First-principles data

InLiSe$_2$ [R$\bar{3}$m, no. 166] was studied in HSE06, where its computed lowest direct bandgap equals 1.929 eV. Experimentally, InLiSe2 (Pna21) has a band gap of 2.83 eV (300 K, UV-vis-NIR transmission).

AuRb$_2$Cl [Cmcm, no. 63] (+2.4% axial strain in the [010] direction) was studied in HSE06, where its computed lowest direct bandgap equals 0.713 eV, its ΔE vs. the undeformed cell equals 1.315 meV/atom and its uniaxial stress σ (positive in tension) equals 0.441 GPa.

Ta$_2$PbO$_6$ [P4/mmm, no. 123] (+0.75% axial strain in the [001] direction) was studied in r2SCAN, where its computed lowest direct bandgap equals 3.074 eV.

Within LDA, Al$_4$InSb$_5$ [I$\bar{4}$, no. 82] (in the GaAl$_4$Sb$_5$ lattice) is found to have a computed lowest direct bandgap of 1.428 eV.

InHg$_2$AgS$_4$ [I$\bar{4}$2m, no. 121] (under uniaxial strain of +3% in the [001] direction, other dimensions fixed) was studied in HSE06, where its computed lowest direct bandgap equals 0.893 eV, its ΔE vs. the undeformed cell equals 4.885 meV/atom and its uniaxial stress σ (positive in tension) equals 2.037 GPa.

Bi2S2BrI [Pmm2] (on the lattice of Lu2S2BrI) was studied in SG4, where its computed lowest direct bandgap equals 1.695 eV.

MoHgSr$_2$O$_6$ [I4/m, no. 87] was studied in PBEsol, where its computed lowest direct bandgap equals 1.435 eV.

Within HSE06, NaAgSe [Cmme] is found to have a computed lowest direct bandgap of 3.361 eV and a direction-averaged hole mass m$_h$ (harmonic mean) of 1.016 mₑ.

In$_2$CaCl$_4$ [C2/m, no. 12] was studied in rVV10, where its computed lowest direct bandgap equals 2.740 eV.

BAl$_4$As$_4$Sb [I$\bar{4}$m2, no. 119] (strained +1.5% in shear between [100] and [001]) was studied in DD-PBE0, where its computed lowest direct bandgap equals 0.946 eV.

Within RS-DDH+SOC, MgGeF$_6$ [Fm$\bar{3}$m, no. 225] (in the MgTiF$_6$ lattice) is found to have a computed lowest direct bandgap of 11.76 eV.

TlAg$_2$NaCl$_6$ [R3, no. 146] was studied in evGW0@r2SCAN, where its computed lowest direct bandgap equals 2.792 eV.

Within HSE06, Rb2ZrBr6 [Fm-3m] is found to have a computed lowest direct bandgap of 3.776 eV.

GaAl$_3$Fe$_2$ [C2, no. 5] (ε$_{biax}$ = +1% in the (001) plane, all other strains zero) was studied in PBEsol+SOC, where its computed lowest direct bandgap equals 0.615 eV.

LaCaNaF$_6$ [P3, no. 143] was studied in vdW-DF3-opt1, where its computed lowest direct bandgap equals 7.165 eV.

ScBS$_3$ [C2/m, no. 12] was studied in GW (G₀W₀@HSE06), where its computed lowest direct bandgap equals 2.786 eV.